First-principles data

Compound & Symmetry & System & expt. & Functional & Remark & Result \\
\hline
Th2SbN2 & I4/mmm & - & volume = 22.25 Å³/atom (diffraction) & r²SCAN+rVV10 & - & mean atomic volume 22.5 Å³/atom \\
strontium chloride SrCl2 & Pnma & - & SrCl2 (Fm-3m): formation enthalpy = -829 kJ/mol (298 K) & r²SCAN+rVV10 & - & ΔEf -2.90 eV/atom \\
NaGeSbO5 & C2/c & - & - & HSE06 & - & theoretical Eg 4.14 eV \\
LaCoIn5 & P4/mmm & - & - & PBE & - & theoretical Eg 0.00 eV \\
AgInSnSe4 & Imma & temperature: 300 & - & Boltzmann equation in PET-MAD, on a structure that the potential relaxed and DFT didn't & - & proportion of lattice thermal conductivity due to interband phonon tunnelling at 300 K (Boltzmann transport, machine-learned interatomic potential) 17 %; MLIP-BTE ratio of four-phonon to total scattering for heat-conducting modes at T = 300 K 13 %; phonon mean free path at 50% cumulative lattice thermal conductivity at 300 K (BTE, machine-learning potential) 31.9 nm \\
Tl2IBr & Amm2 & - & - & r²SCAN+rVV10 & - & magnetic moment per atom 0.00 μB/atom \\
intermetallic Lu2Au3 & I4/mmm & - & - & isotropic Eliashberg theory in PBEsol & - & superconducting Tc within the isotropic approximation to Eliashberg theory 0.0 K \\
Ca4AsCl5 & Cmmm & - & - & r2SCAN & - & ΔEf -2.41 eV/atom \\
InSb2S4I & C2/m & - & - & r²SCAN+rVV10 & - & conduction-band density of states effective mass 1.10 m_0; minimum directional electron effective mass 0.17 m_0; maximum directional electron effective mass 5.15 m_0; energy of the next band above the CBM at the same k-point, relative to the CBM 0.45 eV; valence-band DOS effective mass 2.88 m_0; lowest hole effective mass in any crystal direction 1.17 m_0 \\
magnesium palladium platinum oxide MgPdPtO4 & Imma & temperature: 300 & - & Boltzmann equation in PET-MAD, on a structure that the potential relaxed and DFT didn't & - & average lattice thermal conductivity at 300 K from the Boltzmann transport equation with a machine-learned potential 19.43 W m⁻¹ K⁻¹; largest eigenvalue of the κl tensor at 300 K (MLIP + BTE) 23.78 W m⁻¹ K⁻¹; smallest eigenvalue of κ_lat (ML potential, phonon BTE, T = 300 K) 12.03 W m⁻¹ K⁻¹; κL,max/κL,min at 300 K (MLIP, BTE) 1.98; Tr(κL)/3 of the isotope-pure crystal at 300 K from the phonon Boltzmann equation with an ML interatomic potential 19.95 W m⁻¹ K⁻¹; MLIP-predicted mean relative line width of the phonon modes at 300 K from the Peierls-Boltzmann equation 1.1 % \\
BeNiF6 & R-3 & - & - & HSE06 & - & ΔEf -2.07 eV/atom \\
intermetallic BaSrMg4 & P6_3mc & - & - & r²SCAN, for the best-conducting or the mean polarisation & - & lowest plasmon energy for the most conductive or the average polarisation 9.14 eV \\
KTl2BiCl6 & R-3 & - & - & DD-r²SCANH with spin-orbit coupling & - & theoretical Eg 4.96 eV \\
pyrite-type RuTe2 & - & element: Te & - & r²SCAN+rVV10, harmonic & - & single-axis r.m.s. atomic displacement √⟨u²⟩ of Te at T = 298 K (r2SCAN with van der Waals correction) 0.060 angstrom \\
calcium zirconium titanium oxide Ca3Zr2TiO9 & Pnma & - & - & r2SCAN & - & mean atomic volume 12.3 Å³/atom \\
Na3NdBi2 & P-3m1 & - & - & PBEsol, Reuss's bound at 300 K & - & BR (300 K, PBEsol) 29 GPa \\
intermetallic BaAu5 & P6/mmm & - & - & r2SCAN & - & ΔEf -0.49 eV/atom \\
Mn2AuH & I-4m2 & - & - & r2SCAN & - & magnetic moment per atom 0.00 μB/atom \\
LiSnF3 & P4mm & - & - & r2SCAN & - & mean atomic volume 12.7 Å³/atom \\
CsBe2(BO3)F2 & R32 & - & - & r²SCAN+rVV10 & - & static relative permittivity 4.8 \\
intermetallic Mo3Rh & Pm-3n & - & - & r2SCAN & - & ΔEf 0.01 eV/atom \\
intermetallic Ca3PdAu2Zn3 & P-62m & - & - & PET-OMAD & - & MLIP-predicted thermal pressure coefficient αK_T at 300 K 3.49 MPa/K \\
thallium palladium chloride Tl2PdCl6 & Fm-3m & - & - & r²SCAN+rVV10 & - & ΔEf -0.98 eV/atom \\
AgPbOBr & P4/nmm & - & - & r²SCAN+rVV10 & - & mean atomic volume 22.1 Å³/atom \\
barium neodymium aluminum oxide Ba2NdAlO5 & P2_1 & - & - & HSE06 & 4f levels left out & theoretical Eg 5.31 eV \\
Cs2VOF5 & Cm & - & - & an independent-particle absorption spectrum (r²SCAN, shifted to HSE06's gap) & by direct transitions alone, 0.07 eV above the indirect gap & photon energy at which the absorption coefficient reaches 1 μm⁻¹ 4.96 eV \\
rutile SnO2 & P4_2/mnm & - & density = 7 g/cm³ (cassiterite, synthetic), cohesive energy = 4.76 eV per atom (heats of formation) & r²SCAN+rVV10 & - & mass density 6.95 g/cm³; energy above the convex hull of competing phases -548 meV per atom; cohesive energy per atom 5.01 eV/atom \\
Cs2TeO3 & P321 & - & - & an independent-particle absorption spectrum (r²SCAN, shifted to HSE06's gap) & by direct transitions alone, 0.16 eV above the indirect gap & photon energy at which the absorption coefficient reaches 1 μm⁻¹ 4.87 eV \\
intermetallic HoTl2In5 & P4/mmm & - & - & r2SCAN & - & mean atomic volume 26.4 Å³/atom \\
LiTh3AsO5 & P4/nmm & - & - & r2SCAN & - & mass density 8.99 g/cm³; energy above the convex hull of competing phases 0 meV per atom; cohesive energy per atom 7.11 eV/atom \\
zinc-blende CoO & - & element: Co & - & PBEsol+U+V & - & average U value from linear response theory 7.38 eV; average intersite interaction V with the ligands from linear-response theory 1.08 eV; fraction of d character at the top of the valence band in PBEsol+U+V 34 % \\
tin antimonide Sn3Sb5 & P-3m1 & - & - & r2SCAN & - & transport spin polarisation Pt (negative for minority spin) 0.0 %; lowest plasma frequency ωp along any direction 2.55 eV; plasma frequency maximized over polarization directions 3.98 eV; resistivity–MFP product 26.0 10⁻¹⁶ Ω m²; ρλ along the best axis 21.2 10⁻¹⁶ Ω m²; resistivity × electron MFP, worst axis 46.8 10⁻¹⁶ Ω m² \\